{"compound": "Cl1 Ir1 S1", "space_group": "P2₁/m, No. 11", "method": "r2SCAN+rVV10", "volume [Å³/atom]": 19.4}
{"compound": "Sr2MgRuO6", "space_group": "I4/m", "method": "PBE", "volume [Å³/atom]": 12.4}
{"compound": "C1 Cl2 Ti2", "space_group": "P-3m1, No. 164", "method": "r2SCAN+rVV10", "volume [Å³/atom]": 15.4}
{"compound": "Rb2SF6", "space_group": "R3m", "method": "r2SCAN", "volume [Å³/atom]": 17.3}
{"compound": "P4 Pa3", "space_group": "I-43d, No. 220", "method": "r2SCAN", "volume [Å³/atom]": 20.4, "observed": "volume 20.00 Å³/atom (diffraction)"}
{"compound": "Sr2Ni3Pt6B6", "space_group": "P6/mmm", "method": "r2SCAN", "volume [Å³/atom]": 14.2}
{"compound": "Br2 Pt2 S1", "space_group": "I-4m2, No. 119", "system": "spin-restricted", "method": "PBE", "volume [Å³/atom]": 26.5}
{"compound": "H3 Na1 Ni1", "space_group": "Pm-3m, No. 221", "method": "PBE", "volume [Å³/atom]": 7.9}
{"compound": "F6 Hg1 Pb1", "space_group": "R-3, No. 148", "method": "r2SCAN", "volume [Å³/atom]": 16.0}
{"compound": "BiCl₃ (bismuth chloride)", "space_group": "R-3, No. 148", "method": "HSE06+D3", "volume [Å³/atom]": 30.3, "observed": "BiCl3 (Pna21): volume 27.58 Å³/atom (diffraction)"}
{"compound": "Cr1 Ga1 Se3", "space_group": "C2/m, No. 12", "method": "PBE", "volume [Å³/atom]": 22.3, "observed": "Cr1 Ga1 Se3 (Pnma): volume 23.41 Å³/atom (diffraction)"}
{"compound": "Tl2Mg3Se4", "space_group": "Ibam", "method": "r2SCAN+rVV10", "volume [Å³/atom]": 27.5}
{"compound": "Cl6 Cs2 Sb1 Tl1", "space_group": "Fm-3m, No. 225", "method": "r2SCAN", "volume [Å³/atom]": 36.2}
{"compound": "MgHfS3", "space_group": "R-3", "method": "r2SCAN+D3", "volume [Å³/atom]": 20.5}
{"compound": "O5 Ra2 Tl2", "space_group": "Cc, No. 9", "method": "PBE", "volume [Å³/atom]": 19.9}
{"compound": "Ca1 Pb1 Sr1", "space_group": "P-62m, No. 189", "method": "r2SCAN", "volume [Å³/atom]": 35.9, "observed": "Ca1 Pb1 Sr1 (Pnma): volume 35.84 Å³/atom (diffraction)"}
{"compound": "cubic perovskite BaPaO₃", "method": "r2SCAN", "volume [Å³/atom]": 18.1}
{"compound": "Au1 Na5 Sb2", "space_group": "R-3m, No. 166", "method": "r2SCAN+rVV10", "volume [Å³/atom]": 26.8}
{"compound": "ZnMn4O8", "space_group": "Cm", "method": "r2SCAN+U", "volume [Å³/atom]": 10.4}
{"compound": "Co1 Cu1 La1 O5 Sr1", "space_group": "Pmm2, No. 25", "method": "HSE06", "volume [Å³/atom]": 12.6}
{"compound": "Cs3 Ni1 O5 Te1", "space_group": "P-1, No. 2", "method": "r2SCAN", "volume [Å³/atom]": 25.3}
{"compound": "CsCl-type rubidium chloride", "method": "r2SCAN", "volume [Å³/atom]": 30.4, "observed": "RbCl (Fm-3m): volume 35.60 Å³/atom (diffraction)"}
{"compound": "Cl6 Co1 Cs2 V1", "space_group": "P-3m1, No. 164", "method": "r2SCAN+U+rVV10", "volume [Å³/atom]": 26.4}
{"compound": "Ba2 H6 Mn1 O16 P4", "space_group": "P2₁/c, No. 14", "method": "r2SCAN+U+rVV10", "volume [Å³/atom]": 11.1, "observed": "volume 11.32 Å³/atom (173 K, diffraction)"}
{"compound": "B2 Ir3 Lu1", "space_group": "P6/mmm, No. 191", "method": "PBE", "volume [Å³/atom]": 13.4}
{"compound": "CsMg4Bi3", "space_group": "P4/mmm", "method": "PBE", "volume [Å³/atom]": 34.7}
{"compound": "NbI4", "space_group": "C2/m", "method": "r2SCAN+D4", "volume [Å³/atom]": 37.2}
{"compound": "Co1 H6 Sc1", "space_group": "C2/m, No. 12", "method": "r2SCAN", "volume [Å³/atom]": 6.5}
{"compound": "Cu1 Rh1 Se3 Te1", "space_group": "P2₁, No. 4", "method": "r2SCAN", "volume [Å³/atom]": 20.1}
{"compound": "BaZnO₂ (barium zincate)", "space_group": "P6₃/mmc, No. 194", "method": "r2SCAN", "volume [Å³/atom]": 21.5, "observed": "BaZnO2 (P3121): volume 17.00 Å³/atom (diffraction)"}
{"compound": "Be1 Li1 Sb1", "space_group": "P6₃mc, No. 186", "method": "HSEsol", "volume [Å³/atom]": 16.4, "observed": "volume 16.78 Å³/atom (diffraction)"}
{"compound": "Br3 Cu4 I1", "space_group": "P-43m, No. 215", "method": "r2SCAN+rVV10", "volume [Å³/atom]": 23.3}